First-principles data

At the MGGAC level, Hg2Pb2Te3Se in Fmm2 shows a mh* (harmonic average over directions) of 0.626 m0.

According to rev-vdW-DF2, Ba₄P₂IBr in P2/m (remark: doubtful) has a mh* (harmonic average over directions) of 1.429 m0.

At the HSE06 level, In₂AlP₂Sb in P3m1 shows a computed direct gap Eg,dir of 0.935 eV.

At the PBEsol level, Ba₃SrAu₂O₄Cl₂ in Cm shows a mean atomic volume of 24 A^3/atom.

At the PBEsol level, BaCaN₄ in C2 (biaxially strained by -2% in the (001) plane) shows a mean atomic volume of 15 A^3/atom.

At the HSE06 level, hexagonal GST147 (under uniaxial strain of +1.5% in the [112̄0] direction) shows a computed direct gap Eg,dir of 0.481 eV.

At the PBEsol level, indium orthovanadate-I (remark: without LO-TO splitting) shows a highest-frequency Γ mode without LO–TO splitting of 958 1/cm. As measured, InVO4 (Cmcm) has a highest zone-centre phonon of 918 cm⁻¹ (Raman).

At the WC level, SrCu₄Sb₂ in R3̄m (fixed SrCu₄As₂ cell) shows a computed electronic band gap of 0.0 eV.

According to QSGW, Be4SO7 in F-43m has a computed electronic band gap of 4.5 eV.

According to PBEsol, PdGeF₆ in R3̄m (remark: doubtful) has a mh* (harmonic average over directions) of 3.181 m0.

At the PET-OMat-S (machine-learned potential) level, CaPtBi₂ in P6̄m2 shows a frequency of the highest optical mode at Γ in the computed cell of 130.7 1/cm.

At the HSE06 level, Al₄PBiSb₂ in P4̄m2 shows an elastic Debye temperature θD of 303.1 K.

According to PBEsol, CsCl-type rhodium aluminide has a density of states within about 0.2 eV of the Fermi energy of 0.282 states/eV per atom and a mean magnitude of the group velocity on the Fermi surface of 5.014 10⁵ m/s.

At the PET-OMAD-S (machine-learned potential) level, AgGaO₂ (silver gallate) in I4̄2d (remark: doubtful: the cell is unstable against strain in DFT) shows a Hill-averaged shear modulus GH of 17.73 GPa, a Young's modulus (Voigt–Reuss–Hill average) of 50.52 GPa, a C11 of 151.1 GPa, a C12 of 118.3 GPa, a C13 of 103.0 GPa and a C33 of 107.0 GPa.

According to PBEsol, Pt2RhAl in P4/mmm has a density of states within about 0.2 eV of the Fermi energy of 0.649 states/eV per atom and a mean magnitude of the group velocity on the Fermi surface of 4.986 10⁵ m/s.

At the PBEsol on HSE06 bands with spin–orbit coupling level, SnS (tin(II) sulfide) in Cmc2₁ shows a directionally averaged electron mobility at room temperature of 163.8 cm²/Vs and an isotropically averaged hole mobility (T = 300 K) of 230.7 cm²/Vs. When SnS (Pnma) is measured, the hole mobility is 7.32 cm²/(V s) (polycrystal, 9e+14 carriers per cm³, 295 K, Hall mobility, van der Pauw Hall effect). When SnS (orthorhombic, Pnma) is measured, the electron mobility is 13 cm²/(V s).

At the SevenNet-l3i5 (machine-learned potential) level, TiNb₂CoIr₂Al₆ in Cmmm (remark: doubtful: it relaxed to a cell whose proportions differ from the given one's by over 8%) shows a mean atomic volume of 15 A^3/atom.

At the rVV10 level, W₂Re₂S₇Se in P3m1 shows a wavenumber of the lowest-lying optical phonon at the Brillouin zone centre (negative if imaginary) of 15.85 1/cm.

According to PBEsol+SOC, ThOsH₆ in R3̄m (at 6 GPa) has a wavenumber of the lowest-lying optical phonon at the Brillouin zone centre (negative if imaginary) of 87.15 1/cm.

At the r²SCAN level, Cs₂AcLaSeS₃ in Pm shows a cell parameter a of 7.699 Å, a lattice parameter b of 4.447 Å, a unit cell dimension c of 8.577 Å, a mass density of 4.786 g/cm³, a mean nearest-neighbor separation of 3.119 Å and a conventional unit-cell parameter β of 107.6 deg.

At the r²SCAN level, Li₃Co₄Ni₂Ge₃ in Imm2 shows a density of states within about 0.4 eV of the Fermi energy of 0.378 states/eV per atom, a frequency of the highest optical mode at Γ in the computed cell of 499.8 1/cm and a mixing enthalpy with respect to Fm3̄m LiCo₂Ge and Fm3̄m LiNi₂Ge of -14.15 meV/atom.

According to PBEsol, HfCrPt₄ in Pmmm (fixed HfMoPt₄ cell) has a wavenumber of the lowest-lying optical phonon at the Brillouin zone centre (negative if imaginary) of 54.74 1/cm.

According to MACE-MPA-0 (machine-learned potential), In₂SeBr₂Cl₂ in Fmmm has a K0 of 15 GPa.

At the PET-OMat-S (machine-learned potential) level, Mg₃GeN in Pm3̄m shows an enthalpy of formation of -0.5 eV/atom.